Crystal & Space group & System & Functional & Remark & Result & experiment \\
\hline
Ge4SSe2Te & Pm & - & GW (G0W0@PBE) & - & theoretical band gap 0.96 eV & - \\
AlGaBAs3 & P3m1 & biaxially strained by -0.8% in the (0001) plane & DFT (PBE) & - & lowest optical phonon at the zone centre (negative if imaginary) 59.96 cm⁻¹ & - \\
Zn3HgS2Se2 & Amm2 & biaxially strained by -1% in the (010) plane & DFT (PBEsol) & - & lattice constant a 3.934 Å; lattice constant b 7.994 Å; lattice constant c 11.16 Å; density 5.855 g/cm³; mean distance to the nearest neighbour 2.380 Å; shortest distance from Se to its first shell of neighbours 2.422 Å & - \\
Ru3Sr2BaO9 & Cmmm & under biaxial strain of -4.5% in the (100) plane, other dimensions fixed & DFT (PBE) & - & mean distance to the nearest neighbour 2.077 Å; shortest distance from Sr to its first shell of neighbours 2.617 Å; longest distance from Sr to its first shell of neighbours 2.820 Å & - \\
wurtzite GaP & P63mc & - & DFT (PBE) & - & elastic constant C33 173.8 GPa; elastic constant C44 41.29 GPa; Poisson's ratio (Hill average) 0.231; Vickers hardness (empirical estimate) 7.576 GPa; longitudinal speed of sound in a polycrystal 5.984 km/s; transverse speed of sound in a polycrystal 3.540 km/s & GaP (F-43m): Poisson's ratio 0.31 (single crystal), Knoop hardness 9.45 GPa (25 g load, varies by ±1550 MPa with indenter orientation), longitudinal speed of sound 6.32 km/s (298 K), transverse speed of sound 3.75 km/s \\
ordered Hf0.5Zr0.5 & P-6m2 & biaxially strained by -1.5% in the (0001) plane & TPSS & - & density of states within about 0.2 eV of the Fermi level 0.949 states/eV per atom; mean Fermi velocity 3.253 10⁵ m/s & - \\
ordered AlP0.5As0.5 & R3m & +1.5% strain applied along the [11-20] axis & SevenNet-l3i5+D3(BJ) (machine-learned potential) & - & volume 21.5 Å³/atom & - \\
cubic cesium antimonide & Fm-3m & biaxially strained by +2.4% in the (110) plane & HSE03 & - & theoretical smallest direct gap 1.204 eV & unstrained Cs3Sb (alloy, Fd-3m): band gap 1.6 eV (300 K) \\
CoRu & R-3m & - & DFT (r2SCAN) & not the ground state; doubtful: it includes the strain energy of another functional's geometry & energy relative to the Cmmm structure -39.44 meV/atom & - \\
Sn2TiGeO8 & Cmm2 & cell parameters taken from HfSn2GeO8 & LDA+U & - & electron effective mass 0.28 m_e & - \\
Al2NP & P-6m2 & - & hybrid DFT (HSE06) & - & theoretical smallest direct gap 1.518 eV & - \\
nickel monosilicide (NiSi) & Pmmn & under biaxial strain of +2.4% in the (100) plane, other dimensions fixed & DFT (PBEsol) & without LO-TO splitting & highest zone-center phonon 368 cm-1 & NiSi (Pnma): highest zone-centre phonon 398 cm⁻¹ (film, Raman scattering at room temperature) \\
beryllium fluoride (BeF2) & Ibam & - & PBE+D3(BJ) & without LO-TO splitting & highest zone-center phonon 1059 cm-1 & - \\
B1 scandium nitride & - & - & DFT (r2SCAN) & - & volume 11.5 Å³/atom & volume 11.39 Å³/atom (diffraction) \\
Os2FeCaC4 & Cmcm & - & DFT (PBE) & - & formation energy 0.78 eV/atom & - \\
ordered In0.4Ga0.6P & R3m & - & DFT (PBEsol) & - & electron effective mass 0.11 m_e & - \\
magnesium phosphide (Mg3P2) & P-3m1 & - & PBE+D3 & without LO-TO splitting & highest zone-center phonon 346 cm-1 & - \\
Hf3SnS8 & P-3m1 & +3% biaxial strain in the (0001) plane & PBE+D3(BJ) & - & volume 22.8 Å³/atom & - \\
AlInCu2O4 & C2/m & -1% strain applied along the [100] axis & DFT (PBE) & - & electron effective mass 0.54 m_e & - \\
Ga5AlN6 & P3m1 & -1% biaxial strain in the (0001) plane & GFN1-xTB (tight binding) & - & volume 12.7 Å³/atom & - \\
In3ScFe2S8 & R-3m & biaxially strained by -0.75% in the (0001) plane & DFT (PBE) & - & magnetic moment 0.57 μB/atom & - \\
AlCl3 & C2/m & +1% uniaxial strain along [010], other dimensions held & GW (G0W0@PBE) & - & theoretical band gap 7.87 eV & - \\
AlYSc2O6 & R3 & - & MACE-MPA-0+D3(BJ) (machine-learned potential) & - & elastic constant C44 86.94 GPa; Poisson's ratio (Hill average) 0.281; longitudinal speed of sound in a polycrystal 7.892 km/s; transverse speed of sound in a polycrystal 4.359 km/s; elastic Debye temperature 644.4 K & - \\
Bi2Hg & Fmmm & - & r2SCAN+rVV10 & - & density of states within about 0.4 eV of the Fermi level 0.379 states/eV per atom & - \\
AlMnFe2O6 & P4/mmm & P = 8 GPa & hybrid DFT (HSE06) & - & theoretical band gap 0.00 eV & - \\
AlVScC & P-6m2 & - & DFT (PBEsol) & - & formation energy -0.50 eV/atom & - \\
Ga3AlN4 & Pm & +2% biaxial strain in the (001) plane, other dimensions held & GFN1-xTB (tight binding) & - & energy relative to the unstrained cell 7.172 meV/atom; mean in-plane stress, positive in tension 4.248 GPa & - \\
CoIrRuTa & Pmmm & -1.6% strain applied along the [100] axis & PET-OMat-S (machine-learned potential) & - & energy relative to the unstrained cell 2.297 meV/atom; uniaxial stress, positive in tension -3.243 GPa & - \\
SnZnO2 & Imma & - & PBE+D3(BJ) & - & lowest optical phonon at the zone centre (negative if imaginary) -101.2 cm⁻¹ & - \\
Sn2Ga2S5 & P-3m1 & - & DFT (LDA) & without LO-TO splitting & highest zone-center phonon 308 cm-1 & - \\
cubic perovskite barium titanate & - & - & PW91 & - & volume 13.0 Å³/atom & volume 12.86 Å³/atom (diffraction) \\
InCuAgPt & Pmmm & cell parameters taken from PtAgCuAl & DFT (PBE) & - & mean distance to the nearest neighbour 2.665 Å; mean distance from the In site to its 12 nearest neighbours 2.764 Å & - \\